DFT results

Mo2Mn (I4/mmm)
functional: r2SCAN+SOC
remark: not the ground state
magnetization M: 0.7 Bohr magnetons per atom

CaCoNiGe2 (I-4m2, #119)
functional: PBEsol
DOS within ~0.2 eV of EF: 0.651 states/eV per atom
spin polarisation of the electronic states near the Fermi level: 2.56 %
highest spin magnetic moment among all atomic sites: 0.552 Bohr magnetons
magnetocrystalline anisotropy K per atom (K > 0 for an easy axis): 0.001 meV per atom
magneto-crystalline anisotropy energy (MAE) per volume (positive values favour an easy axis): 0.008 MJ/m³
orbital moment m_orb of the most strongly magnetic element: 0.042 Bohr magnetons

CoIr4Fe3 (I4/mmm, #139)
functional: optB88-vdW
DOS within ~0.4 eV of EF: 1.268 states/eV per atom
spin polarisation of the electronic states near the Fermi level: 1.06 %
highest spin magnetic moment among all atomic sites: 2.105 Bohr magnetons

GeSnTe2 (P4/mmm, #123)
functional: revTPSS
volume per atom: 29 Å3/atom

Ti5Al2C3 (R-3m, #166)
functional: HSE06
calculated band-gap energy: 0.0 eV

SrPdBr6 (R-3, #148), -1% [1-100] uniaxial strain
functional: HSE06
lattice constant c: 18.91 angstrom
ρ: 4.498 g/cm³
average nearest-neighbour interatomic distance: 2.554 angstrom
shortest Br–neighbor distance in the first coordination shell: 2.470 angstrom
longest Br bond length in the first coordination shell: 2.472 angstrom

SrFeN2 (Cmce), +2.25% biaxial strain in the (100) plane, other dimensions held
functional: PET-MAD-S 1.6 (machine-learned potential)
strain energy per atom: 11.01 meV per atom
average in-plane stress (tensile positive): 5.278 GPa

Mg4Pt2PdAg (R-3m, #166)
functional: PET-OMat-S (machine-learned potential)
C44: 23.13 GPa
isotropic Poisson ratio (VRH): 0.385
polycrystalline longitudinal sound velocity: 3.816 km s⁻¹
transverse acoustic velocity vT in polycrystalline form: 1.649 km s⁻¹
elastic Debye temperature θD: 217.7 K

Mn3FeZn2Al2 (Fmmm)
functional: HSE06
calculated band-gap energy: 0.0 eV

LiMgPdSn-type CrFeCoGe
functional: PBEsol+SOC
DOS within ~0.2 eV of EF: 0.740 states/eV per atom
highest spin magnetic moment among all atomic sites: 1.690 Bohr magnetons
maximum absolute site-resolved orbital moment m_orb: 0.029 Bohr magnetons

Gd2O3 (P-4m2, #115)
functional: PBEsol
calculated band-gap energy: 1.2 eV
lab value: Gd2O3 (Ia-3): band gap = 5.5 eV

CSe2 (Pnma)
functional: r2SCAN+D3(BJ)
remark: doubtful
lattice parameter a: 8.697 angstrom

GdNi2P2 (I4/mmm, #139), +0.8% [100] uniaxial strain
functional: PBEsol
DOS within ~0.2 eV of EF: 0.342 states/eV per atom
spin polarisation of the electronic states near the Fermi level: -2.64 %
highest spin magnetic moment among all atomic sites: 6.750 Bohr magnetons
strain energy per atom: 0.614 meV per atom
uniaxial stress (tension positive): 1.859 GPa

Cs2PuCl6 (P-3m1)
functional: PET-OMat-S (machine-learned potential)
volume per atom: 35 Å3/atom
lab value: volume = 32.26 Å³/atom (diffraction)

CrB-type YGe (Cmcm)
functional: MACE-MPA-0 (machine-learned potential)
volume per atom: 23 Å3/atom

V6CSb (R-3, #148)
functional: MACE-MPA-0 (machine-learned potential)
wavenumber of the lowest-lying optical phonon at the Brillouin zone centre (negative if imaginary): 101.0 cm^-1

C3BrN (P21/m), at 2 GPa
functional: HSE06+D3
CBM effective mass: 0.85 m_0

AlB4Sb3As2 (R3m)
functional: r2SCAN-L
remark: doubtful: it includes the strain energy of another functional's geometry
heat of formation: 0.3 eV/atom

Cu2TlBSe4 (Ama2, #40)
functional: PBEsol
calculated band-gap energy: 0.0 eV

GeGa4STe6 (P-3m1, #164), at the lattice parameters of GeIn4STe6
functional: r2SCAN+rVV10
DOS within ~0.4 eV of EF: 0.398 states/eV per atom

MnAl (Imma, #74), NSP calculation
functional: HSE06
calculated band-gap energy: 0.0 eV

GeH4 (C2/c, #15)
functional: LDA
calculated band-gap energy: 1.3 eV

SrCa4Ag5 (P4/mmm, #123), (001) plane strained biaxially by -1%
functional: r²SCAN
volume per atom: 26 Å3/atom

Al2SnGeSb2Te8 (Pm, #6)
functional: vdW-DF2
remark: doubtful: it includes the strain energy of another functional's geometry
heat of formation: -0.1 eV/atom